## AlCrF6 in R-3, rhombohedral, (11-20) facet, slab thickness = 5.0 Å
LDA results
E_vac − E_CBM: 7.18 eV

## Sn2CaRb2Se4 in C2/m, monoclinic, (010) facet, slab thickness = 8.3 Å
BLYP results
E_vac − E_CBM: 2.50 eV

## Zn4MgSe4Te in Imm2, orthorhombic, (010) facet, slab thickness = 8.2 Å
HSE06 results
E_vac − E_CBM: 3.42 eV

## SrSnF6 in Fm-3m, (001) surface, 17.5 Å film
HISS+SOC results
E_vac − E_CBM: 3.04 eV

## pyrite-type lead dioxide, (110) facet, slab thickness = 7.6 Å
HSE06 results
E_vac − E_CBM: 7.04 eV

## tin monosulfide in I4/m, tetragonal, (100) facet, slab thickness = 11.1 Å
r2SCAN results
E_vac − E_CBM: 3.83 eV
experiment: SnS (orthorhombic (GeS-type, Pnma)): electron affinity = 3.78 eV ((100) face, photoemission plus optical absorption)

## MnNaCs2H6 in P-3m1, trigonal, (11-20) facet, slab thickness = 12.4 Å
r²SCAN+rVV10 results
E_vac − E_CBM: 1.42 eV

## Zn2MgS2Se in Imm2, orthorhombic, (100) facet, slab thickness = 9.7 Å
rev-vdW-DF2 results
E_vac − E_CBM: 3.85 eV

## Ga4InAs4Sb in Imm2, orthorhombic, (010) facet, slab thickness = 8.3 Å
HSE06 results
E_vac − E_CBM: 3.71 eV

## half-Heusler PbPtHf, (110) facet, slab thickness = 4.5 Å
r²SCAN+SOC results
E_vac − E_CBM: 3.92 eV

## BiIrS in Pca21, orthorhombic, (100) facet, slab thickness = 12.3 Å
MVS results
E_vac − E_CBM: 4.34 eV

## TaMgCaN3 in P21/m, monoclinic, (001) facet, slab thickness = 7.7 Å
BEEF-vdW results
E_vac − E_CBM: 3.67 eV

## NaLi4NBr2 in R-3m, (11-20) surface, 9.5 Å film
MGGAC results
E_vac − E_CBM: 1.35 eV

## YFBr2 in Immm, orthorhombic, isolated sheet, 4 monolayers
HSEsol results
E_vac − E_CBM: 3.47 eV

## Cd4MgSeTe4 in Cm, monoclinic, (010) facet, slab thickness = 4.5 Å
HSE06 results
E_vac − E_CBM: 3.18 eV

## Rb3CoH6 in Fm-3m, (110) surface, 11.9 Å film
r2SCAN results
E_vac − E_CBM: 1.12 eV

## PdRb2O2 in Immm, orthorhombic, (010) facet, slab thickness = 9.2 Å
LDA results
E_vac − E_CBM: 2.82 eV

## InAgMg2S4 in Cm, monoclinic, (010) facet, slab thickness = 4.1 Å
PBEsol results
E_vac − E_CBM: 3.91 eV

## monoclinic aluminum niobate, (001) facet, slab thickness = 18.5 Å
PBEsol results
E_vac − E_CBM: 3.65 eV

## Ca2LaSbO6 in P21/c, (001) surface, 8.2 Å film
HSE06 results
remark: doubtful: the cells may differ in a second way, such as a distortion that only some of them made, so their differences needn't come from the stated change
E_vac − E_CBM: 1.15 eV

## HPbOI, isolated sheet
TASK results
E_vac − E_CBM: 1.90 eV

## Tl3SeF in P21/m, monoclinic, (010) facet, slab thickness = 4.2 Å
r2SCAN results
E_vac − E_CBM: 2.07 eV

## Mg3S2Se in Immm, orthorhombic, (100) facet, slab thickness = 3.7 Å
HSE12s results
E_vac − E_CBM: 3.15 eV

## CuLa3O6 in P2/m, monoclinic, (110) facet, slab thickness = 9.5 Å
r²SCAN+D3(BJ)-ATM results
E_vac − E_CBM: 4.29 eV